Calculated properties

* VMoO5 (space group P4/n): PBE+D3 (remark: D3 may have made this false) mean atomic volume 13.6 Å3/atom; vs expt.: volume 13.30 Å³/atom (diffraction)
* HoPt2 (space group Fd-3m): r²SCANh mean atomic volume 18.2 Å3/atom; vs expt.: volume 18.23 Å³/atom (diffraction)
* LiIn (space group Fd3̄m, No. 227): AM05 lattice parameter a 6.792 Å; vs expt.: a = 6.792 Å (NaTl type, 300 K)
* Li2GeO3 (space group Cmc21): r²SCAN0 high-frequency relative permittivity 2.69
* rutile nickel difluoride (space group P4₂/mnm, No. 136): r²SCAN+D4 calculated band-gap energy 3.04 eV; vs expt.: band gap 9.0 eV
* Mn₂ZnAs₂ (space group P3̄m1, No. 164): HSEsol (remark: in its own antiferromagnetic order) magnetic moment per atom 0.00 μ_B/atom
* LHO pyrochlore: BLYP mean atomic volume 14.9 Å3/atom
* monoclinic tungsten(IV) oxide: rVV10 ΔH_f -2.10 eV atom⁻¹; vs expt.: formation enthalpy -134 kcal/mol
* clausthalite (lead monoselenide): HSE06 mean atomic volume 29.3 Å3/atom; vs expt.: volume 28.67 Å³/atom (298 K, diffraction)
* A-type cerous oxide: revPBE+D3 spin moment per Ce atom 0.81 μ_B
* CdI2-type titanium(II) chloride: vdW-DF3-opt2 ΔH_f -1.66 eV atom⁻¹; vs expt.: formation enthalpy -515.5 kJ/mol (assessment of solution and chlorination calorimetry)
* tongbaite (trichromium dicarbide): PBE+D3 elastic tensor component C33 531 GPa, elastic tensor component C44 250 GPa, elastic tensor component C66 261 GPa
* wurtzite AlN (space group P63mc): PET-MAD, harmonic, on a structure that the potential relaxed and DFT didn't (remark: without LO-TO splitting) top zone-centre optical mode 732 cm^-1; vs expt.: AlN (F-43m): highest zone-centre phonon 646 cm⁻¹ (film, infrared spectroscopic ellipsometry)
* Re₂P (space group Pnma, No. 62): revTPSS lattice parameter a 5.528 Å, b 2.918 Å, unit cell dimension c 9.980 Å; vs expt.: a = 5.54, b = 2.939, c = 10.04 Å (diffraction, on the paper's own axes)
* CdI2-type vanadous chloride: B3LYP (remark: it relaxed far from the starting structure) lattice parameter a 3.686 Å, unit cell dimension c 9.674 Å; vs expt.: a = 3.601, c = 5.835 Å (CdI2 type)
* RbPSe₆ (space group Pca2₁, No. 29): LAK lattice parameter a 12.021 Å, b 7.001 Å, unit cell dimension c 11.978 Å; vs expt.: a = 11.776, b = 6.858, c = 11.46 Å (293 K, diffraction, on the paper's own axes)
* rock salt lanthanum mononitride: r²SCAN mean atomic volume 18.7 Å3/atom; vs expt.: volume 18.50 Å³/atom (diffraction)
* α-Sr3(PO4)2 (space group R-3m): r²SCAN+D3 elastic tensor component C33 214 GPa, elastic tensor component C44 51.1 GPa, elastic tensor component C66 50.0 GPa
* orthorhombic yttrium(III) fluoride (space group Pnma, No. 62): revPBE mean atomic volume 13.6 Å3/atom; vs expt.: volume 11.96 Å³/atom (diffraction)
* Pb₅S₂I₆ (space group C2/m, No. 12): HSEsol mean atomic volume 35.3 Å3/atom; vs expt.: volume 35.26 Å³/atom (diffraction)
* Pd(IO3)2 (space group Pbca): vdW-DF2 mean atomic volume 16.4 Å3/atom; vs expt.: volume 14.76 Å³/atom (293 K, diffraction)
* Ti₂AlN (space group P6₃/mmc, No. 194): BEEF-vdW shear modulus of a randomly oriented polycrystal 119 GPa, polycrystalline Young's modulus E 285 GPa, ν (polycrystalline) 0.197, elastic tensor component C11 311 GPa, elastic tensor component C12 68.5 GPa, elastic tensor component C13 90.8 GPa; vs expt.: shear modulus 112 GPa (ultrasonic pulse echo), Young's modulus 285 GPa (211 MAX phase), Poisson's ratio 0.18 (MAX phase, hexagonal)
* Ca(OH)2 (space group P-3m1): AM05 lattice parameter a 3.581 Å, unit cell dimension c 4.894 Å; vs expt.: a = 3.58 Å (given as in-layer Ca-Ca distance)
* full-Heusler Co₂VGa: LAK ΔH_f -0.20 eV atom⁻¹; vs expt.: formation enthalpy -113.6 kJ/mol (powder, 298 K, high-temperature direct synthesis calorimetry)